1. cubic ScN, -0.75% (110) biaxial strain: LDA cell volume per atom 10.7 Å^3/atom; vs experiment: unstrained ScN (Fm-3m): volume = 10.94 Å³/atom (diffraction)